First-principles data

Formula	Symmetry	System	Functional	Remark	Result	observed
Ba₂CuZn	R3m	at 4.5 gigapascals	r2SCAN	-	change in volume -26.99 %	-
TaNb3B3C	Cm	-	r2SCAN	-	density 9.398 g/cm³; mean distance to the nearest neighbour 2.119 Å; lattice constant a 6.567 Å; lattice constant b 6.254 Å; lattice constant c 4.638 Å; β of the conventional cell 110.7 °	-
K₂CaI₃Br	Cm	-	SevenNet-l3i5+D3(BJ) (machine-learned potential)	-	formation energy -1.90 eV per atom	-
chalcopyrite MgGeP₂	-	(100) plane strained biaxially by +2%, remaining dimensions unchanged	HISS+SOC	-	calculated band gap 2.47 eV	unstrained MgGeP2 (sphalerite, F-43m): band gap 2.0 eV
AuScO₂	R3̄m	-	PBEsol	-	shear modulus (Hill average) 44.09 GPa; Young's modulus (Hill average) 120.5 GPa; highest zone-centre vibration of the computed cell 661.6 cm⁻¹; Poisson's ratio (Hill average) 0.366; longitudinal speed of sound in a polycrystal 4.991 km/s; transverse speed of sound in a polycrystal 2.291 km/s	-
Ta₃Rh₅	Cmmm	biaxially strained by -0.8% in the (001) plane	r2SCAN	-	lattice constant a 7.502 Å; lattice constant b 8.055 Å; lattice constant c 4.003 Å; density 14.52 g/cm³; mean distance to the nearest neighbour 2.673 Å; shortest distance from Rh to its first shell of neighbours 2.639 Å	-
TaMoS₃Te	P3m1	biaxially strained by +1% in the (0001) plane	PBEsol+DMFT	-	largest lasting moment of a d shell in the paramagnet 0.061 μB; largest instantaneous moment of a d shell 1.750 μB; mass enhancement of the quasiparticles 1.008	-
ZnMoN2	P63/mmc	-	LDA	without LO-TO splitting	highest zone-center phonon 739 cm⁻¹	-
WSSe	Cm	-	DD-PBE0	-	calculated band gap 1.40 eV	WSSe (P3m1): optical gap 1.84 eV (film, 1 layer, photoluminescence band centre)
SnGeC₂	Cmmm	-	r2SCAN	-	mean distance from Sn to its 4 nearest neighbours 2.170 Å	-
2H-YCuO₂	P6₃/mmc	[0001] axis strained uniaxially by -1.6%	r²SCAN+D3(BJ)-ATM	-	energy relative to the unstrained cell 2.718 meV/atom; uniaxial stress, positive in tension -3.541 GPa	-
In5Al2As4Bi3	R3m	-	vdW-DF2	-	density of states within about 0.4 eV of the Fermi level 0.101 states/eV per atom	-
CaAg₂Se₂	P3̄m1	-	LDA	-	formation energy -0.84 eV per atom	-
Mg₄STe₃	Pmm2	-	MS0	-	formation energy -1.10 eV per atom	-
Cd₃HgSTe₃	Pm	-	mBJ	-	electron effective mass 0.14 electron masses	-
TiCo₃B	Pm3̄m	-	BEEF-vdW	-	shear modulus (Hill average) 105.0 GPa; Young's modulus (Hill average) 269.9 GPa; elastic constant C11 438.5 GPa; elastic constant C12 95.95 GPa; elastic constant C44 74.78 GPa; Poisson's ratio (Hill average) 0.286	-
CdZnGe₂Bi₄	I4̄	(001) plane strained biaxially by -4.5%, remaining dimensions unchanged	r2SCAN	-	density of states within about 0.2 eV of the Fermi level 0.062 states/eV per atom; energy relative to the unstrained cell 42.83 meV/atom; mean in-plane stress, positive in tension -5.114 GPa	-
Bi₂ScInO	P4/mmm	-	r2SCAN	without LO-TO splitting	highest zone-center phonon 487 cm⁻¹	-
AgAuCuSbTe₄	P222	-	HSE06	-	volume 27.2 Å³ per atom	-
LiAgSe	P63/mmc	-	LDA	doubtful: it relaxed to a cell whose proportions differ from the given one's by over 8%; without LO-TO splitting	highest zone-center phonon 370 cm⁻¹	-
In₄Al₄SbAs₇	R3m	-	PET-MAD-S 1.6 (machine-learned potential)	-	shear modulus (Hill average) 30.06 GPa; Young's modulus (Hill average) 77.32 GPa; elastic constant C11 103.7 GPa; elastic constant C12 40.74 GPa; elastic constant C13 33.33 GPa; elastic constant C33 120.2 GPa	-
YScSi₂	Amm2	fixed YScGe₂ cell	PBEsol	-	density of states within about 0.2 eV of the Fermi level 0.586 states/eV per atom; mean Fermi velocity 3.931 10⁵ m/s	-
Pd2CuSn	I4/mmm	-4.5% biaxial strain in the (010) plane	MACE-MPA-0 (machine-learned potential)	-	lowest optical phonon at the zone centre (negative if imaginary) 100.2 cm⁻¹	-
AgHgPTe4	Pc	-	r2SCAN	-	density 6.485 g/cm³; mean distance to the nearest neighbour 2.585 Å; lattice constant a 6.992 Å; lattice constant b 7.217 Å; lattice constant c 10.90 Å; β of the conventional cell 127.7 °	-
BeCd₃S₄	I4̄2m	-	MACE-MPA-0 (machine-learned potential)	-	volume 22.5 Å³ per atom	-
NbW₂Ir₃	P4/mmm	-	PET-OMat-S (machine-learned potential)	-	shear modulus (Hill average) 155.9 GPa; Young's modulus (Hill average) 398.4 GPa; elastic constant C11 584.6 GPa; elastic constant C12 99.20 GPa; elastic constant C13 200.2 GPa; elastic constant C33 527.5 GPa	-
PdNb₂S₄Se₂	C2/m	-	r2SCAN	-	density of states within about 0.2 eV of the Fermi level 0.163 states/eV per atom	-
PbGeSi₂O₈	Immm	-	WC	-	hole mass (harmonic mean over directions) 1.480 m_e	-
Lu₂S₃	Fddd	-	r2SCAN	-	volume 24.0 Å³ per atom	-
CsRb₂BiF₆	R3	-	revTPSS	doubtful: it includes the strain energy of another functional's geometry	formation energy -2.63 eV per atom	-
Ca₂Cd₂SiGe	Imma	-	r2SCAN	-	calculated band gap 0.00 eV	-
InAlPAs	Pmm2	-	r2SCAN	-	calculated band gap 1.49 eV	-